Simulation summary

Measurements on Na2MoO4 (Fd-3m) find a static permittivity of 4.1 (ceramic, microwave, 13.394 GHz). With r2SCAN, we obtain for alpha-disodium molybdate a static k value of 5.9.

Measurements on Mg4O9Ta2 (P-3c1) find a static permittivity of 11.5 (ceramic, microwave frequency). With r2SCAN0, we obtain for corundum-type Mg4O9Ta2 a static k value of 11.3.

In experiments on CoO (Fm-3m), the static permittivity is 12.9 (298 K, at 100 Hz to 10 GHz). Calculations on rock-salt cobalt monoxide with PBE0 yield a static k value of 13.6.

In the lab, BaGa2Ge2O8 (P21/c) shows a static permittivity of 7 (P21/a, ceramic, at ~13 GHz, 98% dense). Calculations on BaGa2Ge2O8 (P21/c) with r2SCAN+D3 yield a static k value of 7.1.

Calculations on β-cadmium diphosphide with r2SCAN+rVV10 yield a static k value of 10.6.

In the lab, Ba5Nb4O15 (P-3m1) shows a static permittivity of 39 (ceramic, at 4.7 GHz). With PBE+D3, we obtain for hexagonal perovskite Ba5Nb4O15 a static k value of 77.8.

As measured, CaV2O6 (C2/m) has a static permittivity of 10.2 (powder, microwave dielectric measurement). With LDA, we obtain for calcium metavanadate (C2/m) a static k value of 11.8.

When BiMnO3 (C2/c) is measured, the static permittivity is 30 (monoclinic perovskite, ceramic, dielectric spectroscopy with THz and IR spectra). Calculations on bismuth manganese trioxide (C2/c) with BLYP yield a static k value of 48.6.

Measurements on Sr(NO3)2 (Pa-3) find a static permittivity of 5.18 (Sr(NO3)2 structure, single crystal, 298 K). With r2SCANh, we obtain for Sr(NO3)2 (Pa-3) a static k value of 5.6.

When CaS (Fm-3m) is measured, the static permittivity is 9.3. With HSE06+D3, we obtain for rock-salt calcium sulphide (Fm-3m) a static k value of 9.8.

When Sr2Nb2O7 (Cmc21) is measured, the static permittivity is 48 (at 10 kHz). Calculations on strontium pyroniobate (Cmc21) with PBEsol yield a static k value of 55.0.

When Ga2O3 (C2/m) is measured, the static permittivity is 10 (β, monoclinic). Calculations on beta-gallia with r2SCANh yield a static k value of 10.6.